Computed values

[HSEsol] tungsten diselenide [P-6m2], under an applied pressure of 1.5 GPa: computed band gap = 1.4 eV [experimental value: WSe2 (P63/mmc) at ambient pressure: band gap 1.2 eV (indirect)]
[PBEsol] ZnHg2Cd2Se3S2 [Cm], (100) biaxial strain, ε_∥ = +2%, ε_⊥ = 0: computed band gap = 0.0 eV
[LDA (VWN)] CuInSe [R-3m]: computed band gap = 0.0 eV
[r2SCAN] Sn4AuNi2 [R-3m]: computed band gap = 0.0 eV
[optB88-vdW] hexagonal lithium antimonide [P63/mmc], +2.4% (0001) biaxial strain: computed band gap = 0.7 eV [experimental value: Li3Sb (hexagonal, P63/mmc): band gap 1.0 eV (n-type)]
[PBEsol] VAsSiO [Pmma], cell parameters taken from CrAsSiO: computed band gap = 0.0 eV
[DD-r²SCANH] UCsO3Br [P21/m], +1% strain applied along the [010] axis: computed band gap = 5.0 eV
[r2SCAN] Al5Ni4Ru [P4/mmm], +1.5% strain applied along the [001] axis: computed band gap = 0.0 eV
[HSE06] corundum-type Ta2Mg4O9 [P-3c1], under an applied pressure of 3 GPa: computed band gap = 6.0 eV
[r2SCAN] Pt3La [Pm-3m]: computed band gap = 0.0 eV
[PBEsol+DMFT] Ru2VTi3Si4 [Amm2], -1.5% strain applied along the [010] axis: computed band gap = 0.0 eV
[HSE06] C8H24N6NiO4 [P-1]: computed band gap = 3.6 eV
[r2SCAN] Ag3TeS3F [R3m]: computed band gap = 1.4 eV
[rev-vdW-DF2] PdPt2Se6 [P-31m]: computed band gap = 0.0 eV
[HSE06] PbTl2Ge2Te4 [C2/m], cell parameters taken from Cs2PbGe2Te4: computed band gap = 0.9 eV
[B1WC] AlTlCu2Se4 [Fmm2]: computed band gap = 0.4 eV
[HSE06] CrGa2TeO8 [Cmmm], +2.4% (001) biaxial strain: computed band gap = 2.0 eV
[HSE06] SC16 GaAs [Pa-3]: computed band gap = 0.0 eV [experimental value: GaAs (phase not stated): band gap 1.43 eV (near room temperature)]
[optB88-vdW] In2Sc2SeS5 [Cm]: computed band gap = 1.1 eV
[HSE06+D3(BJ)] C6H9N3S2 [P21]: computed band gap = 2.6 eV
[PBEsol] trirutile lithium hexafluorotitanate: computed band gap = 4.6 eV
[r2SCAN] niobium digermanide [I4/mmm]: computed band gap = 0.0 eV [experimental value: NbGe2 (P6222): band gap 0 eV (a metal, no gap)]
[r²SCAN+D3(BJ)] SnH3BrClF [Pnma]: computed band gap = 2.9 eV
[v2-sregTM] Mg2ScZn [I4/mmm]: computed band gap = 0.0 eV
[PBEsol] KMgCuO2 [P2/c]: computed band gap = 1.5 eV
[PBEsol] PbAlAg2La [P4/mmm]: computed band gap = 0.0 eV
[TPSS] Cr2MoNbN2 [P4mm]: computed band gap = 0.0 eV
[HSE06] Ni2Pd2Co3Mn [P-4m2]: computed band gap = 0.0 eV
[HSE12] rock-salt mercury selenide [Fm-3m], relaxed from the rocksalt structure: computed band gap = 0.0 eV [experimental value: HgSe (F-43m): band gap 0.0 eV (zero-gap material)]
[r²SCAN+SOC] HfZr2TiN4 [Fmmm]: computed band gap = 0.0 eV
[PBEsol] Al2Co3Si [P-3m1]: computed band gap = 0.0 eV
[DD-RSH-CAM] Al4Ga2P5As [P3m1], -4.5% (0001) biaxial strain: computed band gap = 1.4 eV